Task: estimate the PBEsol result for hexagonal VSi2.
Answer: formation energy -0.59 eV per atom
In experiments on it, the formation enthalpy is -112 kJ/mol (give or take 0.021, by high-temperature calorimetry).

Task: estimate the r2SCAN+rVV10 result for PtSCl2 (space group P-1).
Answer: formation energy -0.53 eV per atom

Q: What does r2SCAN give for a 2D sheet of TaHfS3Se (space group Pm, #6) (1 layer) (remark: doubtful: it includes the strain energy of another functional's geometry)?
A: The formation energy is -1.39 eV per atom.

Q: What does r2SCAN give for BiAgCs2I6 (space group Fm-3m, #225)?
A: The formation energy is -1.15 eV per atom.

Task: estimate the OFR2 result for SrMnRhGe2 (space group I-4m2) (remark: doubtful: it includes the strain energy of another functional's geometry).
Answer: formation energy -0.59 eV per atom

Q: What does HSE06 give for ZrTi3Pt4Pd8 (space group I4/mmm)?
A: The formation energy is -0.92 eV per atom.

Task: estimate the r2SCAN result for Fe5Pt2PdNi2 (space group Pmmm) (remark: doubtful: it includes the strain energy of another functional's geometry).
Answer: formation energy -0.18 eV per atom

Task: estimate the HSE06 result for Ni4Rh (space group I4/mmm, #139) (remark: doubtful: it includes the strain energy of another functional's geometry).
Answer: formation energy -0.04 eV per atom

Q: What does BEEF-vdW give for CuCs5As2 (space group R-3m, #166) (remark: doubtful: it includes the strain energy of another functional's geometry)?
A: The formation energy is -0.30 eV per atom.

Task: estimate the PBEsol result for LiCu2SbS4 (space group Pc).
Answer: formation energy -0.45 eV per atom

Task: estimate the vdW-DF3-opt2 result for IrZr (space group Cmcm, #63) (remark: doubtful: it includes the strain energy of another functional's geometry).
Answer: formation energy -0.90 eV per atom

Q: What does HSE06 give for Ni2PdCo3 (space group P3m1, #156) (remark: doubtful: it includes the strain energy of another functional's geometry)?
A: The formation energy is -0.01 eV per atom.

Q: What does r2SCAN+D3(BJ) give for a sheet of In6TeS3Se2 (space group Cm) (1 layer)?
A: The formation energy is -0.60 eV per atom.

Task: estimate the r2SCAN result for C14 LuMg2.
Answer: formation energy -0.06 eV per atom

Q: What does PET-MAD-S 1.6 (machine-learned potential) give for Zn2Cd3CaN2As2 (space group Pm, #6)?
A: The formation energy is -0.21 eV per atom.

Q: What does LDA give for kotulskite (PdTe) (space group P63/mmc, #194) (remark: doubtful: it includes the strain energy of another functional's geometry)?
A: The formation energy is -0.36 eV per atom.
When PdTe (P63/mmc) is measured, the formation enthalpy is -37.7 kJ/mol (kotulskite, 298.15 K).